Relaxed structures from a DFT study of Cu on Si's site in SiC (F-43m)

They can include metastable forms, forms that only their symmetry keeps from distorting, and reference structures, such as a clean host or a free molecule. Many lattices were held, and may come from another functional.

A supercell with the defect (32 C, 1 Cu and 31 Si atoms, charge -1, net moment 2 μB), relaxed in r2SCAN:
64
Lattice="0 8.7081 0 -8.7081 0 0 0 0 8.7081" pbc="T T T"
Si -4.354 0 0
Cu 0 0 0
Si -6.536 2.172 0.005
Si -4.354 4.354 0
Si 0 4.354 0
Si -2.172 6.536 0.005
C -3.267 1.09 1.089
C -5.434 3.274 1.088
C -1.089 3.267 1.089
C -7.618 5.441 1.089
C -3.274 5.434 1.088
C -5.441 7.619 1.089
C -7.547 1.161 1.161
C -1.161 7.547 1.161
Si -6.536 0.005 2.172
Si -8.703 2.173 2.172
Si -4.355 2.176 2.176
Si -6.532 4.353 2.176
Si -2.176 4.355 2.176
Si -4.353 6.532 2.176
Si -0.005 6.536 2.172
Si -2.172 8.703 2.172
C -5.434 1.088 3.274
C -1.09 1.09 3.267
C -7.62 3.274 3.274
C -3.266 3.266 3.266
C -5.442 5.442 3.266
C -1.088 5.434 3.274
C -7.618 7.619 3.267
C -3.274 7.62 3.274
Si -4.354 0 4.354
Si 0 0 4.354
Si -6.532 2.176 4.353
Si -2.176 2.176 4.355
Si -4.354 4.354 4.354
Si 0 4.354 4.354
Si -6.532 6.532 4.355
Si -2.176 6.532 4.353
C -7.618 1.09 5.441
C -3.274 1.088 5.434
C -5.442 3.266 5.442
C -1.088 3.274 5.434
C -7.62 5.434 5.434
C -3.266 5.442 5.442
C -5.434 7.62 5.434
C -1.089 7.619 5.441
Si -2.172 0.005 6.536
Si -4.353 2.176 6.532
Si -0.005 2.173 6.535
Si -6.532 4.355 6.532
Si -2.176 4.353 6.532
Si -8.703 6.536 6.535
Si -4.355 6.532 6.532
Si -6.536 8.703 6.535
C -1.161 1.161 7.547
C -7.547 7.547 7.547
C -5.441 1.09 7.618
C -7.618 3.267 7.618
C -3.274 3.274 7.62
C -5.434 5.434 7.62
C -1.089 5.441 7.618
C -3.267 7.619 7.618
Si -2.172 2.172 8.703
Si -6.536 6.536 8.703

A supercell with the defect (108 C, 1 Cu and 107 Si atoms, charge -1, net moment 2 μB), relaxed in r2SCAN:
216
Lattice="0 13.0622 0 -13.0622 0 0 0 0 13.0622" pbc="T T T"
Si -6.53 2.177 -0.001
Si -2.168 2.168 0.001
Si -8.702 4.36 -0.001
Si -4.354 4.355 0.001
Si -10.885 6.533 -0.001
Si -6.531 6.531 0.001
Si -2.176 6.532 0
Si -8.707 8.708 0.001
Si -4.36 8.702 0.004
Si -0.001 8.716 0.001
Si -10.894 10.894 0.001
Si -6.53 10.886 0
Si -2.175 10.887 0.028
Cu -0.03 13.032 0.03
Si -4.346 13.061 0.001
C -7.62 1.089 1.088
C -3.264 1.085 1.092
C -11.896 1.167 1.136
C -9.781 3.281 1.084
C -5.442 3.265 1.09
C -1.089 3.268 1.089
C -11.973 5.443 1.088
C -7.616 5.446 1.089
C -3.267 5.443 1.09
C -9.797 7.62 1.09
C -5.449 7.613 1.09
C -1.09 7.62 1.09
C -11.978 9.798 1.092
C -7.619 9.796 1.09
C -3.287 9.775 1.09
C -9.795 11.973 1.089
C -5.442 11.972 1.09
C -1.174 11.888 1.174
Si -10.894 -0.001 2.168
Si -6.53 0 2.176
Si -8.71 2.179 2.174
Si -4.349 2.171 2.175
Si -0.001 2.168 2.168
Si -10.883 4.352 2.174
Si -6.531 4.354 2.176
Si -2.175 4.352 2.175
Si -8.709 6.531 2.176
Si -4.355 6.53 2.178
Si 0 6.532 2.176
Si -10.891 8.713 2.175
Si -6.532 8.707 2.178
Si -2.181 8.709 2.181
Si -8.71 10.887 2.175
Si -4.353 10.881 2.181
Si -0.028 10.887 2.176
Si -2.175 13.034 2.176
C -9.79 1.088 3.271
C -5.444 1.089 3.267
C -1.092 1.085 3.264
C -11.974 3.272 3.271
C -7.619 3.266 3.266
C -3.266 3.265 3.266
C -9.796 5.443 3.266
C -5.444 5.441 3.267
C -1.09 5.443 3.267
C -11.974 7.618 3.267
C -7.621 7.619 3.267
C -3.27 7.615 3.27
C -9.797 9.796 3.266
C -5.447 9.793 3.27
C -1.09 9.775 3.287
C -11.978 11.97 3.264
C -7.619 11.972 3.267
C -3.287 11.972 3.287
Si -2.175 2.171 4.349
Si -10.891 10.887 4.349
Si -0.001 13.061 4.347
Si -8.707 -0.001 4.355
Si -10.886 2.176 4.351
Si -6.531 2.177 4.352
Si -8.708 4.354 4.352
Si -4.353 4.352 4.353
Si -0.001 4.355 4.355
Si -10.885 6.532 4.352
Si -6.532 6.531 4.354
Si -2.178 6.53 4.355
Si -8.71 8.709 4.353
Si -4.355 8.707 4.355
Si -0.004 8.702 4.36
Si -6.532 10.884 4.355
Si -2.181 10.881 4.353
Si -4.36 13.058 4.36
C -11.974 1.088 5.441
C -7.618 1.089 5.443
C -3.267 1.089 5.444
C -9.795 3.267 5.441
C -5.443 3.265 5.443
C -1.09 3.265 5.442
C -11.973 5.444 5.443
C -7.62 5.442 5.443
C -3.267 5.441 5.444
C -9.797 7.62 5.443
C -5.445 7.618 5.445
C -1.09 7.613 5.449
C -11.974 9.795 5.444
C -7.621 9.795 5.444
C -3.27 9.793 5.447
C -9.797 11.972 5.442
C -5.449 11.972 5.449
C -1.09 11.972 5.442
Si -10.885 0.001 6.53
Si -6.531 -0.001 6.531
Si -2.176 0 6.53
Si -8.707 2.178 6.529
Si -4.352 2.177 6.531
Si 0.001 2.177 6.53
Si -10.884 4.355 6.529
Si -6.53 4.354 6.53
Si -2.176 4.354 6.531
Si -8.708 6.532 6.53
Si -4.354 6.531 6.532
Si -0.001 6.531 6.531
Si -10.885 8.71 6.531
Si -6.532 8.708 6.532
Si -2.178 8.707 6.532
Si -8.709 10.886 6.531
Si -4.356 10.884 6.532
Si 0 10.886 6.53
C -9.793 1.091 7.616
C -5.443 1.089 7.618
C -1.088 1.089 7.62
C -11.971 3.269 7.616
C -7.618 3.267 7.618
C -3.266 3.266 7.619
C -9.795 5.444 7.618
C -5.443 5.442 7.62
C -1.089 5.446 7.616
C -11.973 7.619 7.618
C -7.62 7.62 7.62
C -3.267 7.619 7.621
C -9.796 9.796 7.619
C -5.444 9.795 7.621
C -1.09 9.796 7.619
C -11.973 11.974 7.62
C -7.616 11.974 7.616
C -3.267 11.972 7.619
Si -13.06 0.002 8.712
Si -8.702 0.001 8.702
Si -4.355 -0.001 8.707
Si -10.884 2.179 8.705
Si -6.529 2.178 8.707
Si -2.174 2.179 8.71
Si -8.707 4.355 8.707
Si -4.352 4.354 8.708
Si 0.001 4.36 8.702
Si -10.884 6.534 8.707
Si -6.53 6.532 8.708
Si -2.176 6.531 8.709
Si -8.708 8.71 8.708
Si -4.353 8.709 8.71
Si -0.001 8.708 8.707
Si -10.883 10.889 8.71
Si -6.531 10.886 8.709
Si -2.175 10.887 8.71
C -11.968 1.095 9.789
C -7.616 1.091 9.793
C -3.271 1.088 9.79
C -9.794 3.269 9.793
C -5.441 3.267 9.795
C -1.084 3.281 9.781
C -11.971 5.447 9.793
C -7.618 5.444 9.795
C -3.266 5.443 9.796
C -9.795 7.621 9.795
C -5.443 7.62 9.797
C -1.09 7.62 9.797
C -11.974 9.791 9.79
C -7.619 9.796 9.796
C -3.266 9.796 9.797
C -9.781 11.979 9.781
C -5.442 11.972 9.797
C -1.089 11.973 9.795
Si -10.881 0.005 10.881
Si -6.53 0.001 10.885
Si -2.168 -0.001 10.894
Si -13.057 2.181 10.881
Si -8.705 2.179 10.884
Si -4.351 2.176 10.886
Si -10.884 4.357 10.884
Si -6.529 4.355 10.884
Si -2.174 4.352 10.883
Si -8.707 6.534 10.884
Si -4.352 6.532 10.885
Si 0.001 6.533 10.885
Si -10.886 8.712 10.886
Si -6.531 8.71 10.885
Si -2.175 8.713 10.891
Si -8.71 10.889 10.883
Si -4.349 10.887 10.891
Si -0.001 10.894 10.894
C -1.136 1.167 11.895
C -11.896 11.927 11.896
C -9.789 1.095 11.968
C -5.441 1.088 11.974
C -11.968 3.273 11.968
C -7.616 3.269 11.971
C -3.271 3.272 11.974
C -9.793 5.447 11.971
C -5.443 5.444 11.973
C -1.088 5.443 11.973
C -11.974 7.621 11.974
C -7.618 7.619 11.973
C -3.267 7.618 11.974
C -9.79 9.791 11.974
C -5.444 9.795 11.974
C -1.092 9.798 11.978
C -7.62 11.974 11.973
C -3.264 11.97 11.978
Si -8.712 0.002 13.06
Si -10.881 2.181 13.057
Si -13.06 4.35 13.06

A supercell with the defect (32 C, 1 Cu and 31 Si atoms, charge -1, net moment 2 μB), relaxed in HSE06 with r2SCAN's correction to the forces for the k-mesh:
64
Lattice="0 8.6873 0 -8.6873 0 0 0 0 8.6873" pbc="T T T"
Cu 0 0 0
Si -6.516 2.171 0.002
Si -2.168 6.519 0.005
C -3.26 1.086 1.088
C -5.422 3.265 1.086
C -1.088 3.259 1.088
C -7.601 5.427 1.088
C -3.269 5.419 1.087
C -5.428 7.599 1.088
C -7.528 1.159 1.159
C -1.166 7.521 1.167
Si -6.518 0.005 2.167
Si -8.682 2.17 2.167
Si -4.344 2.172 2.17
Si -6.516 4.343 2.17
Si -2.17 4.346 2.17
Si -4.342 6.517 2.17
Si -0.005 6.519 2.168
Si -2.168 8.682 2.168
C -5.422 1.085 3.266
C -1.088 1.086 3.26
C -7.603 3.265 3.266
C -3.259 3.257 3.259
C -5.431 5.428 3.259
C -1.087 5.419 3.269
C -7.601 7.599 3.26
C -3.269 7.601 3.269
Si -8.686 0.001 4.342
Si -4.343 0.002 4.343
Si -6.515 2.172 4.34
Si -2.17 2.172 4.344
Si -8.685 4.344 4.343
Si -4.343 4.345 4.343
Si -6.516 6.518 4.344
Si -2.17 6.517 4.342
C -7.601 1.087 5.428
C -3.266 1.085 5.422
C -5.43 3.257 5.43
C -1.086 3.265 5.422
C -7.603 5.421 5.422
C -3.259 5.428 5.431
C -5.422 7.601 5.422
C -1.088 7.599 5.428
Si -2.167 0.005 6.518
Si -4.34 2.172 6.515
Si -0.002 2.171 6.516
Si -6.515 4.347 6.515
Si -2.17 4.343 6.516
Si -8.682 6.52 6.518
Si -4.344 6.518 6.516
Si -6.516 8.685 6.516
C -1.158 1.159 7.528
C -7.528 7.529 7.528
C -5.428 1.087 7.601
C -7.601 3.259 7.601
C -3.266 3.265 7.603
C -5.422 5.421 7.603
C -1.088 5.427 7.601
C -3.26 7.599 7.601
Si -4.342 0.001 8.686
Si -2.167 2.17 8.682
Si -8.686 4.345 8.686
Si -4.343 4.344 8.685
Si -6.518 6.52 8.682

A supercell with the defect (32 C, 1 Cu and 31 Si atoms, charge -1, net moment 2 μB), relaxed in PBEsol with r2SCAN's correction to the forces for the k-mesh:
64
Lattice="0 8.7165 0 -8.7165 0 0 0 0 8.7165" pbc="T T T"
Si -4.358 0.001 -0.001
Si -6.544 2.173 0.004
Si -4.357 4.36 0
Si 0.001 4.359 -0.001
Si -2.172 6.544 0
C -3.272 1.09 1.092
C -5.441 3.275 1.09
C -1.092 3.27 1.092
C -7.626 5.444 1.092
C -3.276 5.441 1.09
C -5.447 7.625 1.092
C -7.561 1.156 1.161
C -1.154 7.562 1.154
Si -6.543 0.005 2.173
Si -2.172 0 2.172
Si -8.712 2.174 2.173
Si -4.36 2.179 2.177
Si -6.538 4.357 2.177
Si -2.177 4.362 2.177
Si -4.355 6.54 2.176
Si 0 6.544 2.172
C -5.441 1.088 3.278
C -1.092 1.09 3.272
C -7.628 3.276 3.278
C -3.27 3.269 3.269
C -5.448 5.447 3.269
C -1.09 5.441 3.276
C -7.626 7.625 3.272
C -3.276 7.627 3.276
Si -4.357 0 4.357
Si 0.001 0.001 4.358
Si -6.538 2.178 4.356
Si -2.177 2.179 4.36
Si -4.357 4.359 4.357
Si 0 4.36 4.357
Si -6.538 6.539 4.36
Si -2.176 6.54 4.355
C -7.627 1.089 5.447
C -3.278 1.088 5.441
C -5.449 3.268 5.449
C -1.09 3.276 5.441
C -7.628 5.438 5.441
C -3.269 5.447 5.448
C -5.441 7.626 5.441
C -1.092 7.625 5.447
Si -2.173 0.005 6.543
Si -4.356 2.178 6.538
Si -0.004 2.173 6.544
Si -6.538 4.36 6.538
Si -2.177 4.357 6.538
Si -8.712 6.543 6.543
Si -4.36 6.539 6.538
Si -6.544 8.713 6.544
C -5.447 1.089 7.627
C -1.16 1.156 7.561
C -7.627 3.269 7.627
C -3.278 3.276 7.628
C -5.441 5.438 7.628
C -1.092 5.444 7.626
C -7.561 7.556 7.561
C -3.272 7.625 7.626
Cu -8.711 0.005 8.711
Si -2.173 2.174 8.712
Si -6.543 6.543 8.712
